Calculated properties

formula & symmetry & case & method & remark & result & expt. \\
\hline
RbNiGeO4 & Pna21 & - & DFT (r2SCAN) & - & magnetization M 0.43 μB/atom & - \\
A15 Ta$_{3}$Si & Pm$\bar{3}$n & - & DFT (r2SCAN) & - & formation energy -0.29 eV per atom & Ta3Si (P42/n): formation enthalpy = -154 kJ/mol (298 K) \\
VLiOF$_{3}$ & P2$_{1}$ & - & PBE+U & - & average volume per atom 12.5 A^3/atom & - \\
CsHClF & Ima2 & biaxial ε$_{∥}$ = -0.5%, (010) plane & DFT-PBEsol & - & a-axis length 8.284 Å; unit-cell parameter b 6.934 Å; cell length c 6.656 Å; ρ 3.273 g cm⁻³; ⟨d$_{NN}$⟩ 1.749 Å; shortest F–X distance (X in the first shell) 1.030 Å & - \\
MgCd$_{2}$Se$_{3}$ & P3m1 & +1.5% axial strain in the [1$\bar{1}$00] direction & DFT-PBEsol & - & average transverse strain -0.537 % & - \\
B3 AlAs & - & - & DFT-PBEsol & - & longitudinal sound speed in the polycrystalline material 5.806 km s⁻¹; transverse elastic wave velocity in the polycrystal 3.266 km s⁻¹; Debye temperature derived from elastic moduli 381.3 K & longitudinal speed of sound = 5.7 km/s (approximate, derived from GaAs/AlAs superlattice line frequencies with elastic model, along growth axis, Raman folded acoustic phonons), Debye temperature = 417 K (cubic, 300 K) \\
LiYOS & P3m1 & - & DFT (LDA) & - & harmonic average of the effective mass of holes over crystal directions 0.812 m_0 & - \\
SnZnAc$_{2}$ & Fm$\bar{3}$m & biaxial ε$_{∥}$ = -1%, (001) plane & DFT (LDA) & - & average volume per atom 29.8 A^3/atom & - \\
BiZnPd$_{2}$ & Fm$\bar{3}$m & - & PET-OMAD-S (machine-learned potential) & - & lowest ω$_{opt}$(Γ) (< 0 if imaginary) 79.17 cm^-1 & - \\
NbTiO$_{4}$ & P$\bar{4}$m2 & constrained to the TiGeO$_{4}$ lattice & SCAN & - & magnetization M 0.17 μB/atom & - \\
V$_{5}$Ge$_{3}$ & I4/mcm & - & DFT-PBEsol & - & ρ 7.322 g cm⁻³; ⟨d$_{NN}$⟩ 2.469 Å; a-axis length 9.470 Å; cell length c 4.781 Å; mean first-shell distance at the V site 2.670 Å & a = 9.55, c = 4.83 Å (W5Si3 type) \\
ZnSnAl4O8 & C2/m & +1.5% biaxial strain in the (001) plane, other dimensions held & DFT-PBEsol & - & ⟨d$_{NN}$⟩ 1.912 Å; shortest Sn–X distance (X in the first shell) 2.295 Å; first-shell Sn bond distance (max.) 2.302 Å & - \\
Al2Zr2O7 & C2/m & - & HSE06@PBE & - & calculated minimum direct band gap 5.538 eV & - \\
TaSiC$_{2}$ & P3m1 & P3m1-type order, 38% pairs of dissimilar atoms & DFT-PBE & - & formation energy 0.02 eV per atom & - \\
ordered InSe$_{0.5}$S$_{0.5}$ & P$\bar{6}$m2 & - & PBE+D4 & - & average volume per atom 27.6 A^3/atom & - \\
ordered Mg$_{0.5}$Zn$_{0.5}$Se$_{0.25}$Te$_{0.75}$ & Pm & +3% equibiaxial strain in (001), other strain components zero & DFT-PBEsol & - & calculated band gap 0.67 eV & - \\
SnCu$_{3}$ & P6$_{3}$/mmc & +1.5% axial strain in the [1$\bar{1}$00] direction & MACE-MPA-0 (machine-learned potential) & - & E$_{strain}$ 0.775 meV per atom; axial stress under uniaxial loading (tensile positive) 1.125 GPa & - \\
AgCr$_{2}$Te$_{4}$ & Fd$\bar{3}$m & biaxial ε$_{∥}$ = +1%, (001) plane & SCAN & - & N(E) within ~0.4 eV of E$_{F}$ 0.270 states/eV per atom; spin polarization near the Fermi level 22.82 %; largest local spin magnetic moment μ$_{spin}$ 3.213 Bohr magnetons & - \\
MgPbSSe & Pmm2 & - & MS2 & - & conduction-band effective mass 0.13 m_0 & - \\
CoBa$_{3}$O$_{4}$F & I4/mcm & - & PBE+U & - & a-axis length 7.256 Å; cell length c 11.86 Å & - \\
rhombohedral FeBiO$_{3}$ & - & biaxial ε$_{∥}$ = +3%, (0001) plane & MS2 & - & largest local spin magnetic moment μ$_{spin}$ 2.065 Bohr magnetons & unstrained FeBiO3 (rhombohedrally distorted perovskite, R3c): ordered moment = 4.11 μB (single crystal, for Fe) \\
Nb2Mo2Se5Te3 & Pm & +1.6% uniaxial strain along [001] & PBE+D3(BJ) & - & first-shell Mo bond distance (max.) 2.723 Å; average transverse strain -0.277 % & - \\
NiCoSi$_{2}$ & Pmm2 & - & DFT-PBEsol & - & N(E) within ~0.2 eV of E$_{F}$ 0.398 states/eV per atom; Fermi velocity averaged over the Fermi surface 3.728 10⁵ m/s; spin polarization near the Fermi level -22.13 %; largest local spin magnetic moment μ$_{spin}$ 0.282 Bohr magnetons & - \\
BaPbO3 & Imma & started as C2/m & DFT (r2SCAN) & doubtful: it includes the strain energy of another functional's geometry & total energy with respect to the Pm$\bar{3}$m structure -20.24 meV per atom & - \\